At the GGA-PBEsol level, Li₃AcAs₂ in P-3m1 shows a bulk modulus K of 51 GPa.
According to GGA-PBEsol, Zr₃Co₃Zn₂Hg in Amm2 (ordering with Amm2 symmetry, 33% of pairs unlike) has an average DOS within approximately ±0.4 eV of the Fermi level of 0.809 states/eV per atom, a spin polarisation of the electronic states near the Fermi level of -2.11 % and a largest local magnetic moment (spin contribution) of 0.340 μB.
According to GGA-PBEsol, VIr4Pd3 in I4/mmm has a mean atomic volume of 14.0 Å3/atom.
At the HSE06 hybrid DFT level, Ti₂ZnGa in P4/mmm ((001) plane strained biaxially by +3.6%, remaining dimensions unchanged) shows an average DOS within approximately ±0.2 eV of the Fermi level of 0.492 states/eV per atom.
At the EAM (force field) level, Co₄PtCu in P-6 shows a lowest optical-branch frequency at the BZ center (negative for an imaginary mode) of 115.2 cm-1.
At the r2SCAN+rVV10+SOC level, C₆F₄I₂ in P2₁/c ((001) plane strained biaxially by +2%, remaining dimensions unchanged) shows a reciprocal of the direction-averaged inverse hole effective mass of 1.950 m_0.
At the optB88-vdW level, Pt₂Si₃ in P-4c2 (remark: doubtful: it includes the strain energy of another functional's geometry) shows a formation energy from the elements of -0.11 eV per atom.
According to r2SCAN meta-GGA, CoCu in Pm-3m has an average DOS within approximately ±0.2 eV of the Fermi level of 0.835 states/eV per atom, a mean magnitude of the group velocity on the Fermi surface of 3.509 10⁵ m/s, a spin polarisation of the electronic states near the Fermi level of -64.51 % and a largest local magnetic moment (spin contribution) of 1.787 μB.
At the r2SCAN meta-GGA level, CaPd₃Ge in Imma (cell parameters taken from BaPd₃Ge) shows a Debye temperature from elastic constants of 214.4 K.
At the HSE06 hybrid DFT level, PdNiSi in P4/nmm shows an elastic tensor component C33 of 361.1 GPa, an elastic tensor component C44 of 92.96 GPa, a ν (Hill average) of 0.323, a polycrystalline longitudinal sound velocity of 6.021 km s⁻¹, a transverse sound velocity v_t of the polycrystalline aggregate of 3.079 km s⁻¹ and a Debye temperature from elastic constants of 443.0 K.
According to GGA-PBEsol, Ir₂Pt₃Ni₂ in R3m has an average DOS within approximately ±0.2 eV of the Fermi level of 1.489 states/eV per atom, a spin polarisation of the electronic states near the Fermi level of -17.71 % and a largest local magnetic moment (spin contribution) of 0.599 μB.
According to PBEsol+SOC, FeSi2 in P4/mmm has an average DOS within approximately ±0.2 eV of the Fermi level of 0.394 states/eV per atom.
According to r2SCAN meta-GGA, AuH in P6₃mc (remark: doubtful) has an average DOS within approximately ±0.2 eV of the Fermi level of 0.062 states/eV per atom.
At the HISS level, TiTaCu₅Pt in Pmm2 (-2.4% (001) biaxial strain) shows an average DOS within approximately ±0.2 eV of the Fermi level of 0.469 states/eV per atom.
According to r2SCAN meta-GGA, InAl₃SbAs₃ in P3m1 has a computed energy band gap of 0.79 eV.
According to MACE-MPA-0 (machine-learned potential), lead telluride in Fm-3m (cell parameters taken from InTe) has a G_VRH of 24.68 GPa, a Young's modulus E in the Hill approximation of 66.37 GPa, an elastic tensor component C11 of 163.5 GPa, an elastic tensor component C12 of 25.01 GPa, an elastic tensor component C44 of 10.23 GPa and a ν (Hill average) of 0.345. When unstrained PbTe (Fm-3m) is measured, the Young's modulus is 56.9 GPa and the C11 is 108 GPa (303.2 K, measured by Houston et al.). When unstrained PbTe (rock salt, Fm-3m) is measured, the shear modulus is 21.1 GPa (ultrasonic sound velocity), the C44 is 13.43 GPa (300 K) and the Poisson's ratio is 0.28 (ultrasonic sound velocity). When unstrained PbTe (Fm-3m) is measured, the C12 is 7 GPa (single crystal, 300 K).
At the SevenNet-0 (machine-learned potential) level, PtCoGeSi in Pm shows a lowest optical-branch frequency at the BZ center (negative for an imaginary mode) of 67.15 cm-1.
According to HSE06 hybrid DFT, CaNiO2 in P4/mmm has an average electron effective mass of 0.98 m_0.
At the rVV10 level, C₂H₁₂F₆N₆Ti in C2/m (+1.2% (001) biaxial strain) shows a strain-induced change in total energy of 0.645 meV per atom and a mean in-plane stress (negative in compression) of 0.897 GPa.
At the rev-vdW-DF2 level, P₄SeO₇ in P-1 shows a mean atomic volume of 15.7 Å3/atom.
At the rVV10 level, MnBr2Cl in Ama2 shows a mean atomic volume of 26.1 Å3/atom.
According to PET-OMat-S (machine-learned potential), Ti2NbVSi4 in Pmmm (-3% biaxial strain in the (010) plane) has a mean atomic volume of 14.2 Å3/atom.
According to revTPSS, La₂NiCuSi₄ in Amm2 has an average DOS within approximately ±0.2 eV of the Fermi level of 0.291 states/eV per atom.
According to GGA-PBEsol, Cu₂HgSnS₂Se₂ in P1 (at a pressure of 2 GPa) has a 589 nm reflectivity of 33.26 %, an optical constant n at 589 nm of 3.215, an extinction coefficient κ (λ = 589 nm) of 1.226, an optical constant n at 193 nm of 1.971 and an extinction coefficient κ (λ = 193 nm) of 1.874.
According to GGA-PBEsol, FeRu₄In₅ in P4/mmm (at a pressure of 7.5 GPa) has a magnetic moment of 0.21 μB per atom.
According to GGA-PBEsol, Pb₃CdSe₄ in P4/mmm has a mean atomic volume of 27.0 Å3/atom.
At the HSEsol+SOC level, SrCd₆ZnAg₃ in Amm2 (at a pressure of 6 GPa) shows a computed energy band gap of 0.00 eV.
According to HSE06 hybrid DFT, LuVAsO in Pmma has a magnetic moment of 0.00 μB per atom.
According to HSE06 hybrid DFT, Ca3Sc2O6 in I4/mmm has a mass per unit volume of 3.347 g/cm^3, a ⟨d_NN⟩ of 2.074 Å, a unit cell dimension a of 3.994 Å, a unit cell dimension c of 19.05 Å and a mean bond length between the Sc site and its 5 nearest neighbours of 2.016 Å.
At the HSE06 hybrid DFT level, NbPt₂Se₅Te in P3m1 shows an average DOS within approximately ±0.2 eV of the Fermi level of 0.273 states/eV per atom.
According to GGA-PBEsol, CaLaSe₂ in P4/mmm (remark: without LO-TO splitting) has a maximum zone-center phonon frequency (no LO-TO splitting) of 195 cm-1.
According to MS-PBEl, AgRa2ReO6 in Fm-3m has a formation energy from the elements of -1.82 eV per atom.